Formula	Symmetry	Functional	Remark	Maximum zone-center phonon frequency (no LO-TO splitting) [cm-1]	experiment
tetragonal C4 O1 Zr8	P-4m2	r²SCAN	without LO-TO splitting	578	-
monoclinic La1 O1 S2 V1	C2/m	r2SCAN+U	without LO-TO splitting	553	-
A15 Mo3Sn	-	r²SCAN	without LO-TO splitting	243	-
trigonal Ba1 Fe1 O6 Ru1	P312	r2SCAN+U	has imaginary modes; without LO-TO splitting	694	-
monoclinic As1 Cd1 F1 Mg1 O4	C2/c	r²SCAN	has imaginary modes; without LO-TO splitting	862	-
WO(PO4)	C2/c	r2SCAN+U	has imaginary modes; without LO-TO splitting	1133	-
monoclinic Al2 In1 P3	Cc	r²SCAN	without LO-TO splitting	443	-
monoclinic Cu1 O7 V2 Zn1	C2	r²SCAN	without LO-TO splitting	974	-
Ag2CrTi2S6	C2/m	r²SCAN	has imaginary modes; without LO-TO splitting	374	-
cubic Ho1 N1	Fm-3m	r²SCAN	without LO-TO splitting	171	-
trigonal Ba3 Bi2 O9 Te1	P-3c1	r²SCAN	without LO-TO splitting	664	-
tetragonal B2 Cu2 O6 Sr1	I-42m	r²SCAN	without LO-TO splitting	1380	-
perovskite KMgF3	-	r²SCAN	without LO-TO splitting	474	highest zone-centre phonon = 456.7 cm⁻¹ (single crystal, infrared reflectivity at room temperature)
cubic B12 H12 Tl2	Fm-3	r²SCAN	without LO-TO splitting	2578	-
orthorhombic ordered In0.5Ga0.5Cl2	Pnma	r2SCAN+rVV10	has imaginary modes; without LO-TO splitting	390	-
monoclinic Ca3 Ir3 La2 O14	C2/m	r²SCAN	has imaginary modes; without LO-TO splitting	723	-